Crystal	Symmetry	System	experimental value	Functional	Mean atomic volume [Å³ per atom]
PbMg2HgTe4	P2/m	-	-	DFT (r2SCAN)	29.4
IrSnTe4	P-1	-	-	rMS-RPBEl	28.1
CaO2	Pa-3	-	-	DFT (r2SCAN)	13.2
Pt6InSi	P4/mmm	-	-	DFT (PBEsol)	15.1
LaAuO3	R-3c	-	LaAuO3 (Pbcm): volume = 15.02 Å³/atom (diffraction)	SevenNet-l3i5 (machine-learned potential)	14.3
Y2PtCu	P4/mmm	-	-	DFT (PBEsol)	20.3
TiNiGa	P-62m	(10-10) in-plane biaxial strain of +1%	unstrained TiNiGa (P-62m): volume = 14.08 Å³/atom (diffraction)	r2SCAN+SOC	13.8
HgZnSe2	Cm	under an applied pressure of 4 GPa	-	Stillinger-Weber (force field)	23.8
Rb2PtSe2	Immm	(100) in-plane biaxial strain of +1.2%	-	B3LYP	32.0
V2Mn	I4/mmm	-	-	r2SCAN+rVV10	12.1
Cu4Zn2Sn2Se7S	P1	at 4.5 GPa	-	DFT (PBEsol)	20.9
ZrTiRu	I4mm	-	-	DFT (r2SCAN)	17.1
ZrMoNiSi3	Amm2	-	-	HSEsol	14.5
Mg2Cd3Te5	I-4m2	-	-	DFT (r2SCAN)	34.6
Li3Hf2ZrSe6	P-31m	-	-	DFT (r2SCAN)	20.0
TiMo2Mn	F-43m	-	-	AM05	14.0